Calculated properties

Task: estimate the PET-OMAD-S (machine-learned potential) result for MgSiSe<sub>3</sub> [R-3, #148].
Answer: bulk modulus B 67 GPa

In the lab, SnTe (Fm-3m) shows a bulk modulus of 43.3 GPa (cubic, single crystal, 250 K, from single-crystal elastic constants).
Q: What does GGA-PBEsol give for rock-salt SnTe [Fm-3m]?
A: The bulk modulus B is 48 GPa.

In the lab, CdS (P63mc) shows a bulk modulus of 62 GPa (wurtzite, 298 K).
Q: What does WC give for greenockite (CdS)?
A: The bulk modulus B is 69 GPa.

Measurements on C (Fd-3m) find a bulk modulus of 442 GPa (diamond, isothermal).
Q: What does GFN1-xTB (tight binding) give for cubic diamond (C)?
A: The bulk modulus B is 530 GPa.

In experiments on NaCl (Fm-3m), the bulk modulus is 24.7 GPa (halite, adiabatic).
Task: estimate the GGA-PBEsol result for rock-salt NaCl [Fm-3m].
Answer: bulk modulus B 27 GPa

Measurements on SrCl2 (Fm-3m) at ambient pressure find a bulk modulus of 36.2 GPa.
Task: estimate the PET-OMAD-S (machine-learned potential) result for cubic SrCl<sub>2</sub> (at 1 gigapascals).
Answer: bulk modulus B 42 GPa

In experiments on MoAlB (Cmcm), the bulk modulus is 232.9 GPa (layered orthorhombic MoAlB, ceramic, 300 K, resonant ultrasound spectroscopy).
Q: What does PET-OMAD-S (machine-learned potential) give for MoAlB MAB phase [Cmcm]?
A: The bulk modulus B is 200 GPa.

Q: What does GGA-PBEsol give for GaAlAu [F-43m, #216] (periodic 1/1 multilayer)?
A: The bulk modulus B is 105 GPa.

Task: estimate the GGA-PBEsol result for D022 VAl3 [I4/mmm].
Answer: bulk modulus B 127 GPa

In experiments on BeS (F-43m), the bulk modulus is 105 GPa.
Q: What does GGA-PBEsol give for B3 BeS?
A: The bulk modulus B is 97 GPa.

Q: What does PET-OMAD-S (machine-learned potential) give for InPt<sub>5</sub>P [P4/mmm, #123]?
A: The bulk modulus B is 219 GPa.

Q: What does GGA-PBEsol give for Pd<sub>2</sub>Si [P-62m, #189]?
A: The bulk modulus B is 204 GPa.

Measurements on ZnTe (F-43m) find a bulk modulus of 52.8 GPa (zincblende, low-temperature limit).
Task: estimate the PET-OMAD-S (machine-learned potential) result for ZnTe [F-43m].
Answer: bulk modulus B 49 GPa

In experiments on KBrO3 (R3m), the bulk modulus is 18.8 GPa (powder, high-pressure X-ray diffraction).
Q: What does GGA-PBEsol give for KBrO3 [R3m]?
A: The bulk modulus B is 21 GPa.

Task: estimate the GGA-PBEsol result for AlAu<sub>2</sub>Ti [Fm-3m, #225].
Answer: bulk modulus B 157 GPa

Experiment gives Lu (P63/mmc) at ambient pressure a bulk modulus of 50 GPa.
Task: estimate the GGA-PBEsol result for Lu [P63/mmc] (at 1.5 GPa).
Answer: bulk modulus B 56 GPa

Experiment gives AlBO3 (R-3c) a bulk modulus of 207.2 GPa (synchrotron powder XRD in a diamond anvil cell at room temperature).
Task: estimate the GGA-PBEsol result for calcite-type AlBO<sub>3</sub> [R-3c, #167].
Answer: bulk modulus B 217 GPa

When CsF (Fm-3m) is measured, the bulk modulus is 25 GPa (295 K, average of room-temperature measurements in Landolt-Börnstein).
Q: What does GGA-PBEsol give for rock salt CsF?
A: The bulk modulus B is 26 GPa.

Task: estimate the GGA-PBEsol result for chalcopyrite GaLiTe<sub>2</sub>.
Answer: bulk modulus B 30 GPa

Task: estimate the GGA-PBEsol result for AlCu<sub>2</sub>Ru [F-43m, #216].
Answer: bulk modulus B 188 GPa

In experiments on LiH (Fm-3m), the bulk modulus is 31.67 GPa (single crystal, 298 K, natural Li isotopes, adiabatic).
Task: estimate the PET-OMAD-S (machine-learned potential) result for LiH [Fm-3m, #225].
Answer: bulk modulus B 37 GPa

Measurements on GaP (cubic, F-43m) at ambient pressure find a bulk modulus of 89 GPa.
Q: What does GGA-PBEsol give for zinc-blende GaP [F-43m] (at 2 GPa)?
A: The bulk modulus B is 94 GPa.

Task: estimate the GGA-PBEsol result for GaAlCdS<sub>4</sub> [I-4, #82].
Answer: bulk modulus B 41 GPa

Q: What does GGA-PBEsol give for Al<sub>2</sub>PtIr [P4/mmm, #123]?
A: The bulk modulus B is 222 GPa.